Calculated properties

Crystal; Symmetry; System; Functional; Remark; Result; expt.
ZnTi; P4/nmm, no. 129; -; DFT-r2SCAN; -; cell volume per atom 15.4 Å³/atom; -
MgZrIrIn; F-43m, no. 216; -; DFT-HSE06; -; calculated electronic band gap 1.13 eV; -
Zr2RuGe; P21/m; -; DFT-PBEsol; -; lowest optical phonon frequency at Γ (imaginary shown as negative) 87.97 cm-1; -
K2TeBr4; I4/mmm, no. 139; -; DFT-r2SCAN; doubtful; harmonic mean of the directional hole effective masses 4.482 m0; -
La6Sb3Se2S; C2/m, no. 12; -3% uniaxial strain along [010]; CHGNet 0.3.0 (machine-learned potential); -; cell volume per atom 30.8 Å³/atom; -
Mg2AlNbO6; R3, no. 146; -; HISS; -; calculated electronic band gap 6.32 eV; -
stannite Cu2HgGeS4; I-42m, no. 121; +1% biaxial strain in the (110) plane; DFT-r2SCAN; -; cell volume per atom 20.1 Å³/atom; unstrained Cu2HgGeS4 (I-42m): volume = 19.84 Å³/atom (diffraction)
NaInGeO4; I-4, no. 82; -; MACE-MPA-0 (machine-learned potential); -; lowest optical phonon frequency at Γ (imaginary shown as negative) 134.6 cm-1; -
HfSeH2; R-3m, no. 166; -2% biaxial strain in the (0001) plane; rVV10; -; "energy relative to the unstrained structure 7.964 meV/atom; average in-plane stress (σ_xx + σ_yy)/2 (tensile > 0) -5.038 GPa"; -
SrCu3O4; Cmmm; -; DFT-PBEsol; doubtful; cell volume per atom 13.1 Å³/atom; -
CaLa2Cd3; P4/mmm; -; DFT-r2SCAN; -; lowest optical phonon frequency at Γ (imaginary shown as negative) 56.72 cm-1; -
GaBP2; P-4m2, no. 115; -; DFT-PBEsol; -; Debye temperature derived from elastic moduli 618.9 K; -
Be2AsN3; Cmc21; at 10 GPa; DFT-r2SCAN; -; static ε_r 8.7; -
CdAlF6; R-3, no. 148; -; PET-MAD-S 1.6 (machine-learned potential); -; "Voigt–Reuss–Hill shear modulus 19.53 GPa; isotropic Young's modulus in the Voigt–Reuss–Hill (VRH) scheme 45.15 GPa; c11 44.82 GPa; c12 -5.72 GPa; c13 19.71 GPa; c33 60.52 GPa"; -
Sc3GaO6; P-3m1; -; mTASK; -; calculated electronic band gap 4.11 eV; -
TaWMoN3; R3, no. 146; -; DFT-PBEsol; -; "c33 780.2 GPa; c44 164.0 GPa; ħω_p (directional average) 6.254 eV; in-plane Drude plasma frequency 6.017 eV; Drude plasma energy ħω_p along the c axis 6.703 eV; bulk resistivity × MFP, directional mean 7.263 10⁻¹⁶ Ω m²"; -